DFT results

Within r2SCAN meta-GGA, Cs8Te3 (Pmmm) is found to have a ΔEf of -0.98 eV atom⁻¹.
Hg2PCl2 (C2/m) was studied in r²SCAN+rVV10, where its volume equals 23.6 Å3/atom.
In the lab, FeAgO2 (delafossite, R-3m) shows a density of 6.39 g/cm³ (single crystal, Berman balance in toluene). FeAgO2 (I-4m2) was studied in r²SCAN+U, where its mass density equals 5.33 g cm⁻³.
TaFeRu2 (Fm-3m) was studied in r2SCAN meta-GGA, where its volume equals 14.5 Å3/atom.
ordered Sr0.5Ca0.5HfO3 (Imm2) was studied in r²SCAN0, where its calculated smallest direct band-gap energy Eg,dir equals 6.93 eV, its mass density equals 7.34 g cm⁻³ and its decomposition energy ΔEd (compound minus competing phases) equals 21 meV per atom.
Within r2SCAN meta-GGA, Y3EuS4 (Pmmm) is found to have a K0 of 88 GPa.
Within a Pourbaix diagram (r²SCAN+rVV10, with tabulated energies of ions and oxides), RuBiSe (P21/c) is found to have a highest atomic fraction in aqueous or gaseous species (excluding O and H atoms) at pH 7 over the potential range −0.7 to 0.7 V of 33 %, a volume ratio of oxygen-containing solid products to the parent phase at its least stable potential between −0.7 and 0.7 V at pH 7 of 1.5 and a largest thermodynamic driving force for aqueous decomposition at pH 7 over the −0.7 to 0.7 V potential window of 0.50 eV atom⁻¹.
CoLi2Ge (F-43m) was studied in r2SCAN meta-GGA, where its volume equals 12.8 Å3/atom.
Within DFT (PBE), Li4Ni5Al11 (I4/m) is found to have a ΔEf of -0.41 eV atom⁻¹.
Within optB86b-vdW, fcc Ti is found to have a magnetic moment per atom of 0.00 μ_B/atom.
Within r²SCAN+rVV10, LuOI (Pmmn) is found to have a mass density of 6.95 g cm⁻³, a decomposition energy ΔEd (compound minus competing phases) of 58 meV per atom and an E_coh of 5.86 eV atom⁻¹.
TcV (Pm-3m) was studied in r2SCAN meta-GGA, where its K0 equals 273 GPa.
BiReO4 (Cmcm) was studied in DFT (PBE), where its calculated electronic band gap equals 0.00 eV.
CoVH (Pmma) was studied in r2SCAN meta-GGA, where its magnetic moment per atom equals 0.00 μ_B/atom.
Within r²SCAN+rVV10, Zn3CaNa2As4 (P21/m) is found to have a mass density of 4.79 g cm⁻³, a decomposition energy ΔEd (compound minus competing phases) of 28 meV per atom, an E_coh of 2.81 eV atom⁻¹ and an electronic density of states at the Fermi level N(EF) of 0.04 per eV per atom.
Al2W (Cmcm) was studied in DFT (PBE), where its ΔEf equals -0.10 eV atom⁻¹.
Experiment gives MoCaO3 (Pnma) a formation enthalpy of -299.4 kcal/mol, or -2.597 eV/atom (298 K). MoCaO3 (Imma) was studied in r2SCAN meta-GGA, where its ΔEf equals -2.59 eV atom⁻¹.
WNa3O4Cl (P4/nmm) was studied in DFT (PBE), where its mass density equals 3.75 g cm⁻³, its decomposition energy ΔEd (compound minus competing phases) equals -11 meV per atom and its E_coh equals 4.95 eV atom⁻¹.
Within r²SCAN+U+rVV10, ReMnBr6 (P-31m) is found to have a ΔEf of -0.71 eV atom⁻¹.
AlFeF6 (Fm-3m) was studied in r2SCAN meta-GGA, where its magnetic moment per atom equals 0.00 μ_B/atom.
Within r²SCAN+rVV10, Ba2H3Cl (P-3m1) is found to have a mass density of 4.30 g cm⁻³, a decomposition energy ΔEd (compound minus competing phases) of 2 meV per atom and an E_coh of 3.42 eV atom⁻¹.
Cs3SbSe3 (P213) was studied in HSEsol, where its magnetic moment per atom equals 0.00 μ_B/atom.
Within r²SCAN+U, Cs12Fe2Mo4O21 (P1) is found to have a mass density of 4.01 g cm⁻³ and a decomposition energy ΔEd (compound minus competing phases) of 59 meV per atom.
La3WO9B (P63) was studied in r2SCAN meta-GGA, where its ΔEf equals -3.32 eV atom⁻¹.